DFT results

We ran r²SCAN+U on barium vanadium oxide (BaV10O15) (space group No. 64) and found that its bulk modulus is 175 GPa.
We ran r2SCAN meta-GGA on silicon nitride (space group No. 10) and found that its atomic volume is 11.2 Å^3/atom. When Si3N4 (P63/m) is measured, the volume is 10.39 Å³/atom (200 K, diffraction).
We ran r2SCAN meta-GGA on Sc4Hf4SnC6 (space group P2/m) and found that its bulk modulus is 117 GPa.
When LiGaS2 (space group P3m1) is calculated with r2SCAN meta-GGA, the atomic volume is 20.2 Å^3/atom. Experiment gives LiGaS2 (Pna21) a volume of 19.90 Å³/atom (diffraction).
We ran HSE06 hybrid DFT on aluminum zirconium oxide (Al2ZrO5) (space group No. 63) and found that its calculated direct band gap is 6.63 eV.
When Be1 Na2 Se4 Si1 (space group No. 5) is calculated with r²SCAN, averaged at 300 K, over all directions, the avg. m_h* is 0.69 mₑ.
We ran r2SCAN meta-GGA on the V-Ru-Ir compound VRu3Ir2 (space group No. 1) and found that its current spin polarization (I_maj − I_min)/(I_maj + I_min) is 0.00 %, its smallest principal value of the plasma frequency tensor is 3.30 eV, its maximum plasma frequency over all directions is 4.52 eV, its product of bulk resistivity and electron mean free path is 12.7 10⁻¹⁶ Ω m², its (ρλ)_min (best transport axis) is 10.7 10⁻¹⁶ Ω m² and its resistivity scaling figure of merit ρ_0 × λ (worst axis) is 19.9 10⁻¹⁶ Ω m².
We ran r2SCAN meta-GGA on vanadium iron boride (VFeB6) (space group No. 31) and found that its enthalpy of formation is -0.32 eV per atom.
When a Ba4 Bi3 K1 Sr3 Te3(3-2-12) slab (space group No. 146) is calculated with r²SCAN+rVV10 (remark: may be polar), the E_surf is 0.61 J/m2.
When B4 Ga3 O12 Tl1 (space group No. 167) is calculated with r²SCAN+rVV10, averaged at 300 K, the avg. m_h* is 3.07 mₑ.
When hexagonal niobium diboride is calculated with r2SCAN meta-GGA, the bulk modulus is 296 GPa.
When Zn2SiO4 (space group I-42d) is calculated with HSEsol, the net magnetic moment μ is 0.00 μ_B/atom.
When He at an interstitial site (He_{i}) in trirutile magnesium tantalate is calculated with r2SCAN meta-GGA, the net spin moment change of the simulation cell after inserting one helium atom is 0.00 μ_B.
We ran r²SCAN+rVV10 on RhCuZn2Sb2 (space group I-42d) and found that its atomic volume is 18.3 Å^3/atom.
When scandium aluminum nitride (Sc3AlN2) (space group No. 194) is calculated with r2SCAN meta-GGA, the net magnetic moment μ is 0.00 μ_B/atom.
When Sm2NiSiI (space group P-6m2) is calculated with r2SCAN meta-GGA, the atomic volume is 24.4 Å^3/atom.